First-principles data

SiGe7 in Cm, neutral Ge vacancy (site 6 of 7), 32-atom cell, Ge-rich
functional: DFT-PBE
defect formation energy: 2.17 eV

ordered Sn0.25Si0.25Ge0.5 in Fmm2
functional: PET-MAD-S 1.6 (machine-learned potential)
volume: 26.4 Å3/atom

YPt2 in Fd-3m
functional: DFT (LDA)
unit-cell parameter a: 7.550 Å
measured: a = 7.607 Å (C15 Cu2Mg type)

alpha-tin monoxide in P4/nmm, free-standing 2D crystal, 1 layer
functional: PBEsol+D3(BJ)
EA: 2.49 eV
measured: SnO (P4/nmm): electron affinity 3.8 eV (printed film about 4 nm thick, UPS)

Ge7C in P-43m
functional: DFT-PBE
crystal density: 5.237 g/cm3
mean nearest-neighbour distance: 2.259 Å
unit-cell parameter a: 5.485 Å
average distance between Ge and its 4 nearest neighbours: 2.419 Å
average distance between C and its 4 nearest neighbours: 2.134 Å

Cu3In2YO6 (010) surface in C2/m, 5.1 Å film
functional: DFT-PBE
EA: 3.89 eV

Zn2SrP2 in P-3m1, Au on the Zn site, 1 in 12
functional: DFT-r2SCAN
ΔE_sub: 1.07 eV

tungsten disulfide (WS2), neutral vacancy on the S sublattice in a sheet, 36-atom cell, W-rich
functional: DFT-PBE
defect formation energy: 1.58 eV

Ti2LaKO6 in I-42m
functional: DFT (LDA)
remark: doubtful: it includes the strain energy of another functional's geometry
formation energy per atom: -3.36 eV per atom

rocksalt strontium sulfide
functional: DFT-PBE
volume: 27.8 Å3/atom
measured: volume 27.14 Å³/atom (diffraction)

SiO2 in Pna21, (010) surface, 10.6 Å film
functional: DFT-PBEsol
EA: 4.26 eV
measured: SiO2 (phase not stated): electron affinity 0.9 eV

Fe2PtPd in Pmmm, (110) surface, 8.7 Å film
functional: DFT-PBEsol
average DOS within approximately ±0.2 eV of the Fermi level: 0.917 states/eV per atom
spin polarisation in the vicinity of the Fermi level: -61.51 %
max. atomic spin moment m_s: 3.006 Bohr magnetons

ordered SrZr0.5Ti0.5O3 (100) surface in I4/m, 5.6 Å film
functional: LDA+U
EA: 1.33 eV

rutile SnO2 in P42/mnm, neutral O interstitial, 24-atom cell, O-rich
functional: SevenNet-0 (machine-learned potential)
defect formation energy: 2.33 eV

Al3Rh in Pm-3m, Au on the Rh site, 1 in 8
functional: DFT-PBE
average DOS within approximately ±0.4 eV of the Fermi level: 0.344 states/eV per atom

lanthanum gallate (LaGaO3) in Imma
functional: DFT-PBEsol
volume: 11.7 Å3/atom
measured: LaGaO3 (Pnma): volume 11.74 Å³/atom (diffraction)

β-MgCl2 in P-3m1, sheet, 1 layer
functional: DFT (LDA)
cleaving energy: 0.17 J/m2

SnNb3S8 in Imm2
functional: PBE+D3(BJ)
unit-cell parameter a: 3.389 Å
length of lattice vector b: 23.77 Å
unit-cell edge length c: 5.876 Å

ordered PbTe0.25Se0.75 in Pm-3m
functional: PET-MAD-S 1.6 (machine-learned potential)
mixing energy relative to PbTe and PbSe in the Fm-3m structure: 29.81 meV atom⁻¹

SrGe2 in P-3m1, neutral Sr vacancy, 27-atom cell
functional: DFT-PBEsol
calculated energy separation between the highest filled and lowest empty states: 0.000 eV

PbAs2O6 (11-20) surface in P-31m, 7.5 Å film
functional: DFT-PBE
EA: 4.39 eV

L10 NiCo (110) surface, 10.3 Å film
functional: DFT-PBEsol
work function Φ: 4.91 eV

ordered Mg0.25Hg0.75O in P3m1
functional: DFT-PBEsol
formation energy per atom: -0.79 eV per atom

Zr3Ga2 in P4/mbm, (100) surface, 3.6 Å film
functional: PET-MAD-S 1.6 (machine-learned potential)
E_surf: 2.13 J/m2